Calculated properties

With DFT-PBEsol, we obtain for the (100) surface of Ca4BiTe2I (I4/mmm) (12.7 Å film) an electron affinity of 3.03 eV.

With DFT-r2SCAN, we obtain for a thin film exposing the (001) face of MoNiB$_{2}$ (about 13 Å thick (on the ordered crystal's own axes), with Pt for the outermost Ni) a theoretical band gap of 0.00 eV.

Calculations on a titanium-for-zirconium substitution in cubic ScZrGa$_{4}$ (F-43m) (1 in 4) with DFT-r2SCAN yield a density of states within about 0.4 eV of the Fermi level of 0.398 states/eV per atom.

With DFT-HSE06, we obtain for the tetragonal LaPtAuAl$_{2}$(100) surface (P4/nmm) (4.4 Å film) a density of states within about 0.2 eV of the Fermi level of 0.389 states/eV per atom.

Calculations on AlCoGaHf2Ir2Ni (I2_12_12_1) with DFT-PBEsol yield a density of 13.62 g/cm³, a mean distance to the nearest neighbour of 2.651 Å, a lattice constant a of 6.158 Å, a lattice constant b of 6.160 Å, a lattice constant c of 12.29 Å and a mean distance from Al to its 8 nearest neighbours of 2.643 Å.

With r²SCAN+rVV10, we obtain for a selenium-for-sulfur substitution (site 1 of 3) in triclinic ordered MoS$_{0.75}$Te$_{1.25}$ (P1) (1 in 6) a lattice constant a of 3.409 Å, a lattice constant b of 5.895 Å, a lattice constant c of 14.12 Å, a mean distance from the doped site to its 3 nearest neighbours of 2.566 Å and a change in volume per atom of 0.778 %.

With r²SCAN-L, we obtain for cubic Fe$_{11}$Si$_{5}$ (Pm-3m) a density of states within about 0.4 eV of the Fermi level of 0.851 states/eV per atom, a spin polarisation near the Fermi level of 19.12 % and a largest spin moment on one atom of 2.619 μB.

With r²SCAN+D3(BJ)-ATM, we obtain for a nitrogen-for-oxygen substitution (site 7 of 9) in monoclinic YLuO$_{3}$ (Cm) (1 in 18) a net spin moment of the cell of 1 μB and a largest spin moment on one atom of 0.668 μB.

With PET-OMat-S+D3(BJ) (machine-learned potential), we obtain for neutral hydrogen at an interstitial site in monoclinic BeHg$_{3}$S$_{4}$ (Cm) (32-atom cell, from the pure elements) a defect formation energy of 0.27 eV.

Calculations on a neutral vacancy on the cadmium sublattice (site 1 of 5) in rhombohedral Cd$_{5}$Zn$_{3}$Se$_{2}$Te$_{6}$ (R3m) (48-atom cell) with DFT-r2SCAN yield a theoretical widest gap near the Fermi level of 0.478 eV and a theoretical gap between filled and empty levels of 0.000 eV.

Calculations on orthorhombic Mg$_{2}$BiSbN$_{4}$ (Pmn2$_{1}$) with DFT-r2SCAN yield a mean electron mass of 0.59 electron masses.

Calculations on the (100) surface of TaRh2Al (I4/mmm) (6.1 Å film) with DFT (LDA) (remark: doubtful: it includes the strain energy of another functional's geometry) yield a surface energy of 2.71 J/m².

Calculations on tetragonal Ag$_{3}$Hg$_{2}$In$_{3}$Se$_{8}$ (P-4) with DFT-PBEsol yield an energy of formation of -0.33 eV per atom.

Calculations on neutral helium at an interstitial site in monoclinic ScCuSnS$_{3}$ (P2$_{1}$/m) (36-atom cell, from the pure elements) with MS0 (remark: doubtful: it includes the strain energy of another functional's geometry) yield a defect formation energy of 0.83 eV.

With DFT-PBEsol, we obtain for Ge2STe (P21/m) a volume of 22.7 Å³ per atom.

With DFT-PBEsol, we obtain for the (100) surface of Sr2Cu2CoO2Se2 (I4/mmm) (5.8 Å film) a theoretical band gap of 0.00 eV.

With r²SCAN+D3(BJ)+SOC, we obtain for a neutral vacancy on the lanthanum sublattice in hexagonal LaRhGa (P6$_{3}$/mmc) (24-atom cell, from the pure elements) a defect formation energy of 4.09 eV.

Calculations on the monoclinic CrFeSb$_{4}$(110) surface (P2/m) (8.3 Å film) with HSE12s yield a density of states within about 0.2 eV of the Fermi level of 0.149 states/eV per atom, a spin polarisation near the Fermi level of 92.89 % and a largest spin moment on one atom of 3.866 μB.

With r²SCANh, we obtain for monoclinic LuVO$_{4}$ (C2/c) a theoretical widest gap near the Fermi level of 3.991 eV and a theoretical gap between filled and empty levels of 3.991 eV. In the lab, LuVO4 (I41/amd) shows a band gap of 3.79 eV (normal-incidence reflectance maximum).

Calculations on an indium-for-magnesium substitution in tetragonal Mg$_{2}$Sc$_{3}$Hf (P4/mmm) (1 in 8) with DFT-HSE06 yield a substitution energy of -1.13 eV.

Calculations on the (110) surface of CoCuInBi (Pmc21) (12.9 Å film) with DFT-r2SCAN (remark: doubtful: it includes the strain energy of another functional's geometry) yield a surface energy of 0.69 J/m².

With PET-OMat-S (machine-learned potential), we obtain for rock-salt DyS (remark: not the ground state) a volume of 21.0 Å³ per atom.

With HSE12s, we obtain for the tetragonal ScFeSi(100) surface (P4/nmm) (5.8 Å film) a theoretical band gap of 0.00 eV.

Calculations on the hexagonal Zr$_{2}$N$_{2}$Te(11-20) surface (P6$_{3}$/mmc) (5.5 Å film) with PET-OMAD-S (machine-learned potential) yield a surface energy of 1.21 J/m².

With WC, we obtain for a vanadium-for-hafnium substitution in rhombohedral Mg$_{2}$HfSnO$_{6}$ (R3) (1 in 4) a net spin moment of the cell of 1 μB and a largest spin moment on one atom of 0.921 μB.

With r²SCAN+D3(BJ), we obtain for rhombohedral RbZn$_{2}$BO$_{3}$Cl$_{2}$ (R32) an energy of formation of -2.05 eV per atom.

With PET-MAD-S 1.6 (machine-learned potential), we obtain for monoclinic TlCu$_{3}$S$_{2}$ (C2/m) a volume of 18.0 Å³ per atom.

With r²SCAN+SOC, we obtain for a neutral Zn vacancy (site 1 of 3) in Pt2Cu3Zn3 (Pmmm) (32-atom cell, from the pure elements) (remark: doubtful: it includes the strain energy of another functional's geometry) a defect formation energy of 1.60 eV.

Calculations on rhombohedral ordered NiSi$_{0.125}$Ge$_{0.875}$ (R3) with PET-OMat-S (machine-learned potential) yield a shear modulus (Hill average) of 25.08 GPa, a Young's modulus (Hill average) of 70.74 GPa, a highest zone-centre vibration of the computed cell of 347.2 cm⁻¹, an energy of mixing from NiSi and NiGe in the P213 structure of 5.867 meV/atom, a Poisson's ratio (Hill average) of 0.410 and a longitudinal speed of sound in a polycrystal of 4.521 km/s.

With TM, we obtain for a neutral vacancy on the germanium sublattice (site 2 of 2) in tetragonal LaGe$_{2}$NbO$_{8}$ (I-4) (60-atom cell, from the pure elements) (remark: doubtful: it includes the strain energy of another functional's geometry) a defect formation energy of 7.93 eV.

Calculations on Mg4Zn2Cd2TeSSe6 (Cm) with PBEsol0 (remark: doubtful: it includes the strain energy of another functional's geometry) yield an energy of mixing from Mg2ZnCdSSe3 and Mg2ZnCdTeSe3 in the Cm structure of 2.138 meV/atom.

With DFT-r2SCAN, we obtain for tetragonal BeZn$_{3}$S$_{4}$ (I-42m) an energy of formation of -1.05 eV per atom.